Simulation summary

Sr2CaMgC4O12 in Pm by HSE03 => computed bandgap 6.21 eV
TiMoC in P3m1, (11-20) surface, 6.0 Å film by r²SCAN+rVV10 => density of states N(E) averaged over approximately E_F ± 0.2 eV 0.806 states/eV per atom
Ag2FeNi3O8 in R-3m, No. 166 by PBE+U (remark: doubtful) => density of states N(E) averaged over approximately E_F ± 0.4 eV 0.553 states/eV per atom, degree of spin polarisation around E_F 85.99 %
ilmenite-type NaNbO3 in R-3 by MACE-MPA-0+D3(BJ) (machine-learned potential) => volume per atom 13.0 Å^3/atom [experimental value: volume 12.83 Å³/atom (diffraction)]
InGaPAs(010) slab in Cm, No. 8, film 10.3 angstroms in thickness by PBE+D3 => ionisation energy 5.16 eV
Nb in Im-3m, (110) surface, 9.4 Å film by revPBE => vacuum work function 4.38 eV [experimental value: work function 4.33 eV ((110) face, photoelectric)]
Ga3Al2P4As in Cm by MACE-MPA-0 (machine-learned potential) => volume per atom 21.3 Å^3/atom
AuGaAl in I-4m2, No. 119, Si atom occupying a Ga lattice site, +4.5% biaxial strain in the (001) plane, 1/8 doping by PBEsol => substitution energy E_sub 0.41 eV
NbSSe in R3m, sheet, 3 layers by vdW-DF-cx (remark: doubtful) => vacuum work function 5.87 eV
Ge7Si5 in P1, No. 1, neutral interstitial H, 24-atom host supercell, Si-rich regime by PBE => defect formation energy 1.39 eV
molybdenum monocarbide, (10-10)-oriented film, with a thickness of about 8 Å by PBEsol => vacuum work function 4.65 eV
CaRh2O4 in Fd-3m, No. 227, F atom occupying an O lattice site, x_F = 12.5% by PBE => lattice parameter a 9.027 angstrom, average bond length at the dopant site (4 nearest neighbors) 2.325 angstrom, change in cell volume per atom 2.645 %
Ti2N2FBr, neutral missing N atom (site 2 of 2) in a sheet, cell size N_atoms = 24 by LDA => computed largest E_g near the Fermi energy 0.559 eV, computed occupied-unoccupied gap 0.000 eV
Bi2Te3 in R-3m, sheet, 3 layers by PBE+D3(BJ) => computed bandgap 0.47 eV [experimental value: Bi2Te3 (rhombohedral tetradymite, R-3m): band gap 0.14 eV (film, 10 layers, 300 K, ARPES)]
Al2CTe in R3m, (11-20) surface, 3.6 Å film by LDA => ionisation energy 5.23 eV
diamond cubic silicon by HSE06 => computed largest E_g near the Fermi energy 1.177 eV, computed occupied-unoccupied gap 1.177 eV [experimental value: band gap 1.12 eV (adamantine, 300 K)]
Sn2CSi9 in P3, No. 143 by PBE => volume per atom 20.2 Å^3/atom
Ta2Se3S in P3m1, No. 156 by PBE+D3(BJ) (remark: doubtful: the cell and its end members may not have kept one structure) => energy of mixing ΔE_mix (reference states: TaSe2 and TaS2, both in space group P-3m1) 3.558 meV per atom
Hf3Zr2S9Se in Cm, No. 8, two-dimensional crystal, 1L by r²SCAN+D3(BJ) => computed minimum vertical band gap 1.386 eV
Sn3GeO8 in I-42m, No. 121 by revPBE => volume per atom 11.7 Å^3/atom
AlWCN in P3m1 by PBE (remark: without LO-TO splitting) => ω_max(Γ) 745 cm-1
SnGeO4(100) slab in Cmmm, No. 65, film 9.8 angstroms in thickness by PBE => electron affinity (EA) 7.15 eV
Ge3Si3N8 in R-3m, No. 166, neutral Ge-on-Si antisite (4-fold site), 28-site supercell, all Δμ = 0 relative to the elemental phases by LDA (remark: doubtful: it includes the strain energy of another functional's geometry) => defect formation energy 2.05 eV
TiAlO3 in R3c, No. 161 by SevenNet-0 (machine-learned potential) => ΔE_f -2.87 eV per atom